crystal	symmetry	case	method	remark	volume [Å³/atom]	observed
AgPd4	R-3m	+1% strain applied along the [11-20] axis	DFT (PBEsol)	-	14.9	-
Pt2Mo	Immm	under biaxial strain of -1% in the (010) plane	hybrid DFT (HSE06)	-	14.7	unstrained Pt2Mo (Immm): volume = 14.77 Å³/atom (diffraction)
BaKI2Br	Pmmm	at 1.5 GPa, starting from the P21/m structure	DFT (PBEsol)	-	37.7	-
Fe2CoAl2Ga2	Fmmm	-	DFT (PBEsol)	-	12.9	-
simple cubic As	-	-	SevenNet-0 (machine-learned potential)	-	20.3	As (R-3m): volume = 21.53 Å³/atom (diffraction)
AlPd2Mn2Ti2Ge	P-4m2	-	DFT (r2SCAN)	-	13.6	-
PdNiGe2	P21/m	at 6 GPa	hybrid DFT (HSE06)	-	14.1	-
In2BP2As	I-4m2	-	WC	-	20.8	-
MgPd5In2	I4/mmm	-	PET-MAD-S 1.6 (machine-learned potential)	-	16.4	-
RbKCu4Cl4I2	Pm	+1.5% biaxial strain in the (100) plane	DFT (r2SCAN)	-	26.6	-
RbTlF2	Amm2	-	optB88-vdW	doubtful: it relaxed to a cell whose proportions differ from the given one's by over 8%	22.6	-
Ni3IrZr2Si4	P-4m2	under biaxial strain of +0.5% in the (001) plane	DFT (PBEsol)	-	13.9	-